First-principles data

Crystal; Symmetry; Case; Method; Remark; Result; measured
TiCr2Mo3N6; No. 162; -; AM05; doubtful: it includes the strain energy of another functional's geometry; energy of mixing from CrMoN2 and TiMoN2 in the P-3m1 structure -11.27 meV/atom; -
HfTiSi2; No. 11; Sc_Hf, -0.8% biaxial strain in the (001) plane (indexed on the ordered cell), 25% Sc doping; DFT (LDA); -; density of states within about 0.4 eV of the Fermi level 0.403 states/eV per atom; -
Be2MnCo(110) slab; No. 225; thickness t = 7.4 Å; optB88-vdW; doubtful: it includes the strain energy of another functional's geometry; surface energy 2.65 J/m²; -
CaNi2As2(100) slab; No. 139; thickness t = 6.2 Å; DFT-PBE; -; density of states within about 0.2 eV of the Fermi level 0.575 states/eV per atom; -
cubic CsPbCl3; -; -; MACE-MPA-0 (machine-learned potential); -; volume 38.1 Å³ per atom; volume 35.22 Å³/atom (diffraction)
Pb2HfTiO6; I4mm; -; DFT-PBE; -; "lattice constant a 5.697 Å; lattice constant c 8.543 Å"; -
NbSbF; R3m; -; DFT-PBE; -; "density of states within about 0.2 eV of the Fermi level 0.435 states/eV per atom; mean Fermi velocity 4.939 10⁵ m/s"; -
In2AlP2Sb(100) slab; No. 44; thickness t = 4.2 Å; PET-OMat-S (machine-learned potential); -; surface energy 0.43 J/m²; -
Be24HfMn; No. 12; Ge_Be (site 5 of 10), 1-in-24 replacement; DFT-PBE; -; substitution energy 0.89 eV; -
orthorhombic SnS; No. 62; Br_S, +2.4% (100) epitaxial strain, dopant fraction 1/16; DFT (LDA); -; "computed widest gap near the Fermi level 0.888 eV; computed gap between filled and empty levels 0.000 eV"; undoped SnS (orthorhombic, Pnma): band gap 1.1 eV (approximate)
TiTaSi4; No. 22; Sc_Ta, 25% Sc substitution; DFT-r2SCAN; -; density of states within about 0.4 eV of the Fermi level 0.261 states/eV per atom; -
Ni3IrGe2Si2; I4mm; -; DFT-PBE; -; computed band gap 0.00 eV; -
PdNi2; P-3m1; (10-10) surface, 11.4 Å film; DFT-PBE; -; magnetic moment 0.57 μB per atom; -
InGaAlN3(11-20) slab; No. 156; thickness t = 9.9 Å; DFT (LDA); -; electron affinity 4.74 eV; -
HfZrO4; Cmmm; -; HSE06@PBE; -; "computed widest gap near the Fermi level 5.559 eV; computed gap between filled and empty levels 5.559 eV"; -
M-YNbO4(010) slab; -; thickness t = 5.5 Å; r2SCAN+D3(BJ)-ATM; -; surface energy 1.43 J/m²; -
GdCl3(0001) slab; No. 176; thickness t = 8.1 Å; DFT-PBEsol; -; "mean distance to the nearest neighbour 2.687 Å; distance between the film's outermost nuclei 9.729 Å; shortest distance between two atoms 2.687 Å"; -
Sb2GaP2As; No. 8; sheet, 2-layer; r2SCAN+rVV10; doubtful; work function 4.11 eV; -
anti-Ruddlesden–Popper Ca4As2O(100) slab; No. 139; thickness t = 11.2 Å; DFT-HSE06; -; electron affinity 2.72 eV; -
SbOBr; No. 129; sheet, 1 monolayer; PBE+rVV10L; -; ionization energy 6.73 eV; -
InGa2N3(100) slab; No. 36; thickness t = 9.9 Å; TPSS; -; electron affinity 4.72 eV; -
ilmenite-type MnNiO3; R-3; (0001) surface, 18.2 Å film; DFT-PBEsol; "not the ground state; doubtful: it includes the strain energy of another functional's geometry"; surface energy 1.03 J/m²; -
HgIn2S4; No. 141; Ge_In, 1-in-8 replacement; DFT (LDA); -; computed gap between filled and empty levels 0.000 eV; -
K2WCl6; No. 225; -; DFT-PBEsol; doubtful; density of states within about 0.4 eV of the Fermi level 0.770 states/eV per atom; -
Mg3ZnO4; No. 166; neutral V_O (next to 3 Mg and 3 Zn), simulation box of 32 atoms; PBEsol0; -; "computed widest gap near the Fermi level 3.826 eV; computed gap between filled and empty levels 3.826 eV"; -
BiSb3SeTe5; No. 8; -; PBE+D3(BJ); -; formation energy -0.17 eV per atom; -
GdS(110) slab; No. 225; thickness t = 9.8 Å; PBE+D4+U; not the ground state; work function 2.98 eV; -
BaSrHf2O6; No. 121; -; LDA+U; -; electron effective mass 0.60 electron masses; -
TaSiC2; No. 156; -; DFT-PBEsol; -; density of states within about 0.4 eV of the Fermi level 0.257 states/eV per atom; -
CuSbPCl; No. 156; -; HSEsol; -; computed smallest direct gap 1.397 eV; -
CoPtNi; -; (001) film, about 13 Å thick ({0001} on the underlying hexagonal axes), with Pd for the outermost Pt; DFT-PBEsol; -; work function 4.72 eV; -
SnPbSe2; P4/mmm; -; DFT-PBE; -; highest zone-centre vibration of the computed cell 89.78 cm⁻¹; -